Computed values

compound & space group & case & method & remark & result & measured \\
\hline
Hf$_{6}$PtAl$_{2}$ & P$\bar{6}$2m, hexagonal & - & LAK & - & cell volume per atom 20.7 A^3/atom & - \\
MgWPt2 & P4/mmm & - & PBEsol & - & incompressibility 195 GPa & - \\
NbCoNiAl & F$\bar{4}$3m, cubic & +2% uniaxial strain parallel to [111] & PBEsol & - & calculated band gap 0.00 eV & - \\
ZnS (zinc sulfide) & P3m1, trigonal & +0.8% equibiaxial strain in (0001) & r2SCAN & - & cell volume per atom 19.8 A^3/atom & unstrained ZnS (P63mc): volume = 19.81 Å³/atom (diffraction) \\
ordered Ba$_{0.5}$Sr$_{0.5}$F$_{2}$ & P4/mmm, tetragonal & - & PBEsol & - & formation energy per atom -3.93 eV atom⁻¹ & - \\
AgAlS$_{2}$ (silver aluminum sulfide) & P3m1, trigonal & -0.5% equibiaxial strain in (10$\bar{1}$0) & PBEsol & - & frequency of the lowest Γ-point optical mode (negative values denote imaginary frequencies) 49.75 cm⁻¹ & - \\
TaTiFe$_{4}$ & F$\bar{4}$3m, cubic & - & GAM & doubtful & frequency of the lowest Γ-point optical mode (negative values denote imaginary frequencies) 146.6 cm⁻¹ & - \\
RbPtO$_{6}$Cl & P312, trigonal & +1% uniaxial strain parallel to [0001] & optB88-vdW & - & cell volume per atom 15.2 A^3/atom & - \\
Zr$_{4}$CoPd & P4/mmm, tetragonal & - & r2SCAN & - & frequency of the lowest Γ-point optical mode (negative values denote imaginary frequencies) 76.43 cm⁻¹ & - \\
CsAcF$_{4}$ & P4/mmm, tetragonal & - & rSCAN & - & calculated band gap 6.72 eV & - \\
Hf$_{2}$Ni$_{2}$AlSb & I$\bar{4}$2d, tetragonal & - & PBEsol & - & G$_{VRH}$ 84.50 GPa; VRH-averaged elastic modulus E 211.2 GPa; C$_{11}$ 264.9 GPa; C$_{12}$ 80.72 GPa; C$_{13}$ 78.85 GPa; C$_{33}$ 259.4 GPa & - \\
bcc tantalum & - & +4.5% shear, axes [110] and [001] & LAK & - & calculated band gap 0.00 eV & unstrained Ta (Im-3m): band gap = 0 eV (a metal, no gap) \\